[PET-OMat, harmonic, on a structure that the potential relaxed and DFT didn't] alpha-Sn: ν_TO(Γ) = 178 cm⁻¹, wavenumber of the LO mode at the zone centre = 178 cm⁻¹ [experiment: zone-centre TO phonon = 196.7 cm⁻¹ (α, bulk sample, Raman), zone-centre LO phonon = 6 THz, or 200 cm⁻¹ (α, 90 K, inelastic neutron scattering)]
[B3LYP] NaNO2 (Imm2) (remark: the highest polar mode's): ν_TO(Γ) = 1386 cm⁻¹
[r²SCAN, corrected for spin-orbit coupling] herzenbergite (SSn): formation energy per atom = -0.48 eV/atom [experiment: formation enthalpy = -100 kJ/mol (298 K)]
[r²SCAN0] wolframite InO4Ta: lattice parameter along the a axis = 4.816 Å, lattice parameter b = 5.756 Å, lattice parameter c = 5.138 Å, β angle = 91.33 ° [experiment: a = 4.832 Å (powder XRD, on the paper's own axes)]
[vdW-DF2] rock salt BrK (Fm-3m, #225): volume = 37.3 Å³ per atom [experiment: volume = 35.94 Å³/atom (diffraction)]
[revPBE+D3] BaGa4Se7 (Pc, #7): formation energy per atom = -0.87 eV/atom
[AM05] A15 AuTi3: formation energy per atom = -0.39 eV/atom
[HSE06+D3] Si2Zr (Cmcm, #63): lattice parameter along the a axis = 3.638 Å, lattice parameter b = 14.427 Å, lattice parameter c = 3.608 Å [experiment: a = 3.706, b = 14.735, c = 3.672 Å (diffraction, on the paper's own axes)]
[rev-vdW-DF2] rock salt NV (Fm-3m, #225): P-wave velocity = 9.34 km/s, shear-wave speed = 5.10 km/s, characteristic Debye temperature Θ = 819 K [experiment: Debye temperature = 420 K (B1, calorimetric, computed per mole of metal atoms, not per mole of all atoms, low-temperature specific heat)]
[BEEF-vdW] K2S (Fm-3m): formation energy per atom = -1.13 eV/atom [experiment: formation enthalpy = -380.6 kJ/mol, or -1.315 eV/atom (powder, 298.15 K, National Bureau of Standards selected value from evaluated thermochemical measurements)]
[r2SCAN] Ba5Nb4O15 (P-3m1, #164), on the r2SCAN+rVV10 structure (remark: of the electrons alone, at long wavelengths): optical index n = 2.16, birefringence Δn = 0.129
[BLYP] rock salt SY: formation energy per atom = -2.02 eV/atom